First-principles data

mBJ predicts that 2H-copper indium oxide (uniaxially strained by +2% along [0001]) (remark: doubtful) has a harmonic mean of the directional hole effective masses of 3.735 m_0. PBE gives monoclinic InGaS3 (space group C2/m) (remark: doubtful) a harmonic mean of the directional hole effective masses of 1.136 m_0. r2SCAN gives rhombohedral ordered ZnS0.5Se0.5 (space group R3m) a harmonic mean of the directional hole effective masses of 0.365 m_0. PBEsol predicts that zinc monoselenide (+2.4% biaxial strain parallel to (001)) has a harmonic mean of the directional hole effective masses of 0.207 m_0, an elastic strain energy of 5.786 meV/atom and a direction-averaged in-plane stress σ_ip (positive for tension) of 1.746 GPa. In the lab, unstrained ZnSe (F-43m) shows a hole mass of 0.6 m_e (density-of-states). PBE predicts that PbHfO3 (space group Pbam) (-1% uniaxial strain along [010]) (remark: doubtful) has a harmonic mean of the directional hole effective masses of 0.810 m_0. PBEsol+U gives alpha-HFeO2 a harmonic mean of the directional hole effective masses of 1.361 m_0 and a largest single-site spin moment (m_max) of 4.167 Bohr magnetons. When it is measured, the ordered moment is 3.64 μB (for Fe, at 65 K, by neutron diffraction, on a powder). PBE gives rhombohedral CsLiClBr (space group R3m) (pressurized to 0.5 GPa) (remark: doubtful) a harmonic mean of the directional hole effective masses of 1.401 m_0. rSCAN gives cubic cesium thallium trichloride (space group Fm-3m) (uniaxially strained by +2% along [110]) (remark: doubtful) a harmonic mean of the directional hole effective masses of 0.608 m_0. optB88-vdW gives monoclinic LaCN2Cl (space group P21/m) (+4.5% biaxial strain parallel to (001)) a harmonic mean of the directional hole effective masses of 2.381 m_0. PBEsol gives rhombohedral ordered Sn1.5Si1.5N4 (space group R3) (remark: doubtful) a harmonic mean of the directional hole effective masses of 1.324 m_0. PBE predicts that tetragonal ZrWO5 (space group I4mm) (remark: doubtful) has a harmonic mean of the directional hole effective masses of 1.629 m_0. PBEsol predicts that tetragonal GaAl6Sb7 (space group I-4m2) (+0.5% biaxial strain parallel to (001)) has a harmonic mean of the directional hole effective masses of 0.150 m_0, an elastic strain energy of 0.359 meV/atom and a direction-averaged in-plane stress σ_ip (positive for tension) of 0.397 GPa. r2SCAN predicts that a sheet of AlPN2 (-0.8% biaxial strain in its plane) (remark: doubtful) has a harmonic mean of the directional hole effective masses of 1.693 m_0. mBJ gives MgZn2Se3 (space group P3m1) (on the lattice of MgZn2S3) a harmonic mean of the directional hole effective masses of 0.561 m_0. PBE+D3 gives trigonal InGa3TeSe3 (space group P3m1) (strained +3.6% in shear between [1-100] and [11-20]) (remark: doubtful: the gap is so narrow that the bands may be inverted) a harmonic mean of the directional hole effective masses of 0.092 m_0. LAK predicts that monoclinic ZrGePbO6 (space group P2) (remark: doubtful) has a harmonic mean of the directional hole effective masses of 5.514 m_0.